Computed values

TiWCB (space group R3m, rhombohedral) | PBEsol | atomic volume 10.5 Å3/atom
CdZnW₂O₈ (space group P2, monoclinic), +3% uniaxial strain along [010] | CHGNet 0.3.0 (machine-learned potential) | atomic volume 12.6 Å3/atom
KY₂CuS₄ (space group Cmcm, orthorhombic), -0.5% biaxial strain in the (001) plane | PBEsol | atomic volume 21.8 Å3/atom [measured: unstrained KY2CuS4 (Cmcm): volume = 22.50 Å³/atom (diffraction)]
TaInS₂ (space group P6₃/mmc, hexagonal) | PET-MAD-S 1.6 (machine-learned potential) | atomic volume 20.9 Å3/atom
Fe₃NiB₂ (space group Cmcm, orthorhombic), +2% biaxial strain in the (001) plane | PBEsol | atomic volume 8.8 Å3/atom
CoPt2Ni (space group Cm) | SevenNet-l3i5 (machine-learned potential) | atomic volume 13.4 Å3/atom
InGaAl2NAs3 (space group Amm2) | PBEsol | atomic volume 20.4 Å3/atom
SbNbP2Cl2 (space group P-6m2) | PBE+D3(BJ) | atomic volume 19.9 Å3/atom
Ba₂HfZrO₆ (space group P4/mmm, tetragonal), +0.75% uniaxial strain along [001] | PET-MAD-S 1.6+D3(BJ) (machine-learned potential) | atomic volume 14.7 Å3/atom
In₂GaAlS₆ (space group R3, rhombohedral) | PBE | atomic volume 20.4 Å3/atom
C15 ScAl2 (space group Fd-3m), +4.5% biaxial strain in the (001) plane | PET-OMat-S (machine-learned potential) | atomic volume 19.6 Å3/atom
LiSb₃O₈ (space group P2₁/c, monoclinic), at 6 GPa | PBEsol | atomic volume 11.0 Å3/atom [measured: LiSb3O8 (P21/c) at ambient pressure: volume = 11.20 Å³/atom (diffraction)]
In5AlN6 (space group P-4m2), +1.5% biaxial strain in the (001) plane | GFN1-xTB (tight binding) | atomic volume 16.6 Å3/atom
HgZnSSe (space group Pmm2, orthorhombic) | PBE | atomic volume 25.1 Å3/atom
K₂Hg₃Ge₂Se₈ (space group C2, monoclinic) | PBE | atomic volume 31.8 Å3/atom [measured: K2Hg3Ge2Se8 (Aea2): volume = 28.50 Å³/atom (diffraction)]
Ge2SbAsTe5 (space group P3m1) | rev-vdW-DF2 | atomic volume 28.8 Å3/atom